Computed values

With PET-OMat-S (machine-learned potential), we obtain for intermetallic RuRhCo2Ni in #8 a volume of 12.1 Å³/atom.

With optPBE-vdW, we obtain for Hg2SeTe in #43 a volume of 34.3 Å³/atom.

Calculations on intermetallic ZrTiPt2Pd4 in #123 with hybrid DFT (HSE06) yield a volume of 15.4 Å³/atom.

With DFT (PBEsol), we obtain for intermetallic Co3Cu2NiAl6 in #6 a volume of 11.9 Å³/atom.

Calculations on Hg2Mg3STe4 in #8 with DFT (r2SCAN) yield a volume of 32.3 Å³/atom.

With DFT (r2SCAN), we obtain for intermetallic Zr4CuGa in #124 a volume of 19.8 Å³/atom.

With DFT (r2SCAN), we obtain for Hf3ZrP3O in Imma a volume of 16.4 Å³/atom.

With DFT (PBEsol), we obtain for the iron gold antimonide FeAuSb4 in #14 a volume of 22.0 Å³/atom.

Calculations on the rubidium lithium vanadium sulfide Rb2LiVS4 in #70 with DFT (r2SCAN) yield a volume of 28.2 Å³/atom. In experiments on it, the volume is 27.53 Å³/atom (diffraction).

With DFT (PBEsol), we obtain for intermetallic Cr2Mn3Al in #123 a volume of 11.1 Å³/atom.

Calculations on Co2Ni2InSnSb2 in #25 with hybrid DFT (HSE06) yield a volume of 16.7 Å³/atom.

Calculations on intermetallic ScTiVIr2 in #119 with DFT (LDA) yield a volume of 17.0 Å³/atom.

Calculations on S in P3221 with HSE06+D3(BJ) yield a volume of 24.2 Å³/atom. Experimentally, S (Fddd) has a volume of 26.15 Å³/atom (293 K, diffraction).

Calculations on Mo2Se3Te in #2 with rVV10 yield a volume of 23.1 Å³/atom.

Calculations on hexagonal close-packed Li with DFT (PBEsol) yield a volume of 20.2 Å³/atom. As measured, it has a volume of 21.34 Å³/atom (78 K, diffraction).

Calculations on ScCu2Ga3 in P6/mmm with PET-OMat-S (machine-learned potential) yield a volume of 15.9 Å³/atom.

With DFT (PBEsol), we obtain for MnWPtNi in Pmmm a volume of 12.9 Å³/atom.

With DFT (PBEsol), we obtain for Cs2KRbTeSe5 in #8 a volume of 34.1 Å³/atom.

With DFT (r2SCAN), we obtain for Ba2SiO2S2 in P21/m a volume of 22.1 Å³/atom.

With PET-OMat-S (machine-learned potential), we obtain for intermetallic TiCu5Ag3 in #44 a volume of 14.4 Å³/atom.

Calculations on Mo2V3Co in R-3m with DFT (PBEsol) yield a volume of 13.2 Å³/atom.

Calculations on intermetallic CoNi4Al5 in #12 with DFT (r2SCAN) yield a volume of 11.7 Å³/atom.

With DFT (r2SCAN), we obtain for intermetallic Nb6W in #12 a volume of 17.6 Å³/atom.

With PET-OMAD-S+D3(BJ) (machine-learned potential), we obtain for the rubidium potassium silver phosphide RbKAgP in #11 a volume of 26.6 Å³/atom.